Simulation summary

At the BEEF-vdW level, Sn2Zn2Mg4CaSr (Amm2) shows a density of states within about 0.2 eV of the Fermi level of 0.409 states/eV per atom. According to r2SCAN, AlCo5 (Amm2) has a volume of 11.1 Å³/atom. At the PBEsol level, Sn2Cu2LaBa (P-3m1) shows an energy of formation of -0.51 eV/atom. According to r2SCAN, ZrHfGe2O8 (Cm) (at a pressure of 5 GPa) has a lattice constant a of 10.64 Å, a lattice constant b of 3.800 Å, a lattice constant c of 7.571 Å, a density of 6.303 g/cm³, a mean distance to the nearest neighbour of 1.895 Å and a shortest distance from O to its first shell of neighbours of 1.844 Å. At the PET-MAD-S 1.6 (machine-learned potential) level, GaIn2P3 (Cmc2_1) shows a volume of 23.8 Å³/atom. According to r2SCAN+D3(BJ), ZnCdN4F4 (C2/m) has a density of 3.465 g/cm³, a mean distance to the nearest neighbour of 1.682 Å, a lattice constant a of 16.34 Å, a lattice constant b of 3.328 Å, a lattice constant c of 5.815 Å and a β of the conventional cell of 110.1 °. According to LDA, SnCdSiO5 (C2/c) (at a pressure of 4 GPa) has a calculated smallest direct gap of 2.571 eV. According to GFN1-xTB (tight binding), In3P2As (Pmn2_1) (remark: without LO-TO splitting) has a top optical phonon of 348 cm-1. At the HSE06 level, rhombohedral alite (Ca3SiO5) shows a calculated band gap of 4.83 eV. At the PBEsol level, 3R-GaCuO2 (+1% biaxial strain parallel to (10-10), zero out-of-plane strain) shows a calculated smallest direct gap of 1.512 eV. In the lab, unstrained GaCuO2 (Pna21) shows a band gap of 1.47 eV (powder, diffuse reflectance absorption edge). At the HSE06 level, PdCaO3 (P6_3mc) (using the BaPdO3 cell parameters) shows a mean distance to the nearest neighbour of 2.031 Å and a mean distance from the Ca site to its 9 nearest neighbours of 2.865 Å. According to PBEsol, PbTiO3 (R3m) (on the lattice of PbHfO3) has a static permittivity of 80.2. When unstrained PbTiO3 (phase not stated) is measured, the static permittivity is 200 (approximate, ceramic with PbTiO3 main phase). At the HSE06 level, BeZn3S2Se2 (Pm) shows an energy of formation of -0.90 eV/atom. At the PBEsol level, cubic ZrMnF6 shows a net moment of 0.62 μB/atom. At the PET-OMat-S (machine-learned potential) level, ZrNi2As2 (P-3m1) shows a shear modulus (Hill average) of 31.04 GPa, a Young's modulus (Hill average) of 86.46 GPa, an elastic constant C11 of 198.8 GPa, an elastic constant C12 of 92.25 GPa, an elastic constant C13 of 106.7 GPa and an elastic constant C33 of 199.7 GPa. At the PET-OMat-S+D3(BJ) (machine-learned potential) level, AlGaSe2 (Cm) shows an energy of formation of -0.60 eV/atom.